Formula; Space group; System; Theory; Result; measured
BiO4V2; Cc; -; r2SCAN; V/N 15.3 Å³/atom; -
CuS3V; Pmn21; -; r2SCAN; E_f -0.69 eV/atom; -
Ca2Ce4HfN8; I4/mmm; -; r2SCAN; "mass density 6.54 g/cm3; energy of cohesion 5.80 eV/atom"; -
Ca15HgO16; Im-3m; -; r2SCAN; V/N 13.8 Å³/atom; -
MnIr2Au2Al; P4mm; -; r2SCAN; magnetic moment per atom 0.00 Bohr magnetons per atom; -
Co3Ga4; Cmmm; -; r2SCAN; "mass density 8.59 g/cm3; decomposition energy ΔEd (compound minus competing phases) 45 meV atom⁻¹; energy of cohesion 3.80 eV/atom; N(EF) 0.32 per eV per atom"; -
Sr5NiBi2; Pbam; -; r²SCAN+rVV10; "shear modulus μ 20 GPa; Young's modulus of elasticity 49 GPa"; -
CuMgNaTe2; P3m1; -; r2SCAN; "mass density 4.47 g/cm3; decomposition energy ΔEd (compound minus competing phases) 24 meV atom⁻¹; energy of cohesion 3.02 eV/atom"; -
In2Rh3Ti; Cmmm; (100) surface, sites: 2; RPA, on RPBE's structures; CO adsorption energy (RPA) -1.25 eV; -
BaPbS4; C2; -; HSE06 with spin-orbit coupling; computed band gap 2.23 eV; -
AlNaO2; Pnma; -; r²SCAN+rVV10; bulk modulus K 94 GPa; -
Ge6HMo3; C2; non-spin-polarized; r2SCAN; V/N 14.1 Å³/atom; -
AgSSb; Pnma; -; r²SCAN+rVV10; E_f -0.10 eV/atom; -
CsIn2Te4; C2/m; -; r²SCAN+rVV10; E_f -0.57 eV/atom; -
TlBO3; R-3c; -; r²SCAN+rVV10; "mass density 7.66 g/cm3; decomposition energy ΔEd (compound minus competing phases) -42 meV atom⁻¹; energy of cohesion 5.20 eV/atom"; -
Bi3O16SnTa3W; P-1; -; r2SCAN; "mass density 8.63 g/cm3; decomposition energy ΔEd (compound minus competing phases) 16 meV atom⁻¹; energy of cohesion 5.96 eV/atom"; -
GaS3Sr2; C2/m; -; r²SCAN+rVV10; computed band gap 2.16 eV; -
Cd3HgNb4O14; C2; -; HSE06; computed band gap 3.10 eV; -
Ir2Pt; P-3m1; -; r2SCAN; E_f 0.02 eV/atom; -
Mg15O16Pt; P42/mmc; -; r²SCAN0; computed band gap 4.38 eV; -
spinel Lu2MgS4; -; -; HSEsol; V/N 23.1 Å³/atom; volume = 23.44 Å³/atom (diffraction)
Ag2CdS3SeSn; Cm; -; r²SCAN+rVV10; bulk modulus K 57 GPa; -
BaLu2Hf4S12; P-1; -; r²SCAN+rVV10; "shear modulus μ 26 GPa; Young's modulus of elasticity 63 GPa"; -
Co5Fe3GaNiSi2; Pmn21; -; r2SCAN; "shear modulus μ 97 GPa; Young's modulus of elasticity 252 GPa"; -